Cr1 Ge2 Mo1 Te6, nanosheet
functional: GGA-PBE
maximum local spin moment: 3.149 μB

C1 Ge1 Pb2 in Pmn2_1, #31
functional: PET-OMAD-S (machine-learned potential)
heat of formation: 0.96 eV atom⁻¹

ordered MgS0.25Se0.25Te0.5 in Pm, #6, under 1.5 GPa pressure
functional: GGA-PBE
average electron effective mass: 0.21 m_0

ordered Hg0.25Cd0.75S0.75Te0.25 in Cm, #8
functional: vdW-DF-cx
remark: doubtful: the gap is so narrow that the bands may be crossed or inverted
calculated smallest direct gap: 0.064 eV

Cs2 I9 Na1 Pb3 in P-3m1, #164
functional: revPBE
remark: doubtful: it includes the strain energy of another functional's geometry
heat of formation: -0.97 eV atom⁻¹

Al1 H3 O3 in P2_12_12_1, #19
functional: LAK
calculated smallest direct gap: 6.532 eV

antiperovskite MgCCo3 in Pm-3m, spins ferromagnetic
functional: GGA-PBE
average volume per atom: 10.7 Å^3/atom

ordered GeBi2Se1.5Te2.5 in R3m, #160
functional: optB88-vdW
average volume per atom: 31.0 Å^3/atom

Al1 Au1 Mn3 O8 in Cm, #8
functional: vdW-DF-cx
average volume per atom: 10.4 Å^3/atom

Al3 As2 B1 P1 Sb1 in Amm2, #38
functional: vdW-DF2
remark: doubtful: it includes the strain energy of another functional's geometry
heat of formation: -0.39 eV atom⁻¹

CuAu-ordered Al0.5Ga0.5N, biaxially strained by +2% in the (001) plane
functional: GGA-PBEsol
average volume per atom: 11.1 Å^3/atom

ordered Ba0.5Sr0.5NbO3 in P4/mmm, #123
functional: RPBE
remark: doubtful: it includes the strain energy of another functional's geometry
heat of formation: -2.80 eV atom⁻¹

zinc-blende Si0.5Ge0.5
functional: r²SCAN
average volume per atom: 21.4 Å^3/atom

Hf1 Li8 O6 in R-3, #148
functional: GGA-PBEsol
hole conductivity effective mass (directional harmonic mean): 1.270 m_0

ordered SrZr0.25Ti0.75O3 in Pmmm, #47, under 2 GPa pressure
functional: PET-OMAD-S (machine-learned potential)
average volume per atom: 12.2 Å^3/atom

Pt in Fm-3m, #225
functional: DFT-LDA
density ρ: 21.81 g/cm^3
mean NN distance: 2.759 Å
unit cell dimension a: 3.902 Å
avg. NN distance at the Pt site (12 neighbors): 2.759 Å
measured: density 21.5 g/cm³ (native platinum), a = 3.916 Å (fcc)

K1 La1 O6 Ti2 in Fm-3m, #225, same cell size and shape as KLaHf2O6
functional: GGA-PBE
G_Hill: 65.12 GPa
Hill Young's modulus EH: 156.2 GPa
elastic stiffness c11: 151.7 GPa
elastic stiffness c12: 54.14 GPa
elastic stiffness c44: 79.01 GPa

C5 Hf3 W3 in Cm, #8, +1.5% (001) biaxial strain, out-of-plane dimension fixed
functional: GGA-PBE
calculated band gap Eg: 0.00 eV

C3 Nb1 Si2 in I-4m2, #119, [001] axis strained by -3%, remaining dimensions unchanged
functional: r²SCAN
N(E) within ~0.2 eV of EF: 0.406 states/eV per atom
E_strain: 10.83 meV atom⁻¹
σ_uniaxial (tensile > 0): -9.780 GPa

ordered Sc0.8Ga0.2N in R-3m, #166, same cell size and shape as Sc4InN5
functional: GGA-PBE
calculated smallest direct gap: 1.349 eV

Ni1 Ru1 Si4 in R-3m, #166
functional: GGA-PBEsol
heat of formation: -0.41 eV atom⁻¹

Al1 In1 N1 Sb1 in R3m, #160, biaxially strained by -2% in the (0001) plane
functional: DFT-LDA
remark: doubtful
mean Fermi velocity ⟨vF⟩: 4.385 10⁵ m/s
E_strain: 6.400 meV atom⁻¹

baddeleyite (ZrO2)
functional: GGA-PBEsol
average volume per atom: 11.6 Å^3/atom
measured: volume 11.74 Å³/atom (diffraction)

In1 N4 Sc2 Y1 in I-4m2, #119, biaxially strained by -0.75% in the (001) plane
functional: PET-OMAD-S+D3(BJ) (machine-learned potential)
E_strain: 1.676 meV atom⁻¹
average in-plane normal stress (+ tensile, − compressive): -3.028 GPa